Calculated properties

Compound & Symmetry & Method & Average volume per atom [A^3/atom] & experiment \\
\hline
BBrClI & #11 & DFT-LDA & 28.7 & - \\
Al$_{5}$NP$_{4}$ & #160 & GGA-PBEsol & 18.3 & - \\
La$_{4}$In$_{3}$Ga intermetallic & #166 & r²SCAN & 29.9 & - \\
Cd2SnSiP4 & I-4 & GGA-PBEsol & 22.9 & - \\
WV3C4 & Pmm2 & TM & 9.5 & - \\
cubic antiperovskite Mg$_{3}$NP & - & TM & 14.2 & - \\
Al$_{2}$Ca$_{2}$Ga$_{4}$MgZn & #21 & DFT-LDA & 19.1 & - \\
rubidium sodium indium chloride Rb$_{2}$NaInCl$_{4}$ & #10 & vdW-DF2 & 33.1 & - \\
A15 tantalum & - & GGA-PBEsol & 18.1 & Ta (P-421m): volume = 18.44 Å³/atom (295 K, diffraction) \\
AsSbSr$_{3}$ & #59 & r²SCAN & 35.7 & - \\
calcium tin selenide CaSnSe$_{2}$ & #123 & HISS & 26.7 & - \\
tantalum molybdenum vanadium sulfide Ta$_{2}$MoVS$_{8}$ & #25 & HSE06+D3(BJ) & 17.6 & - \\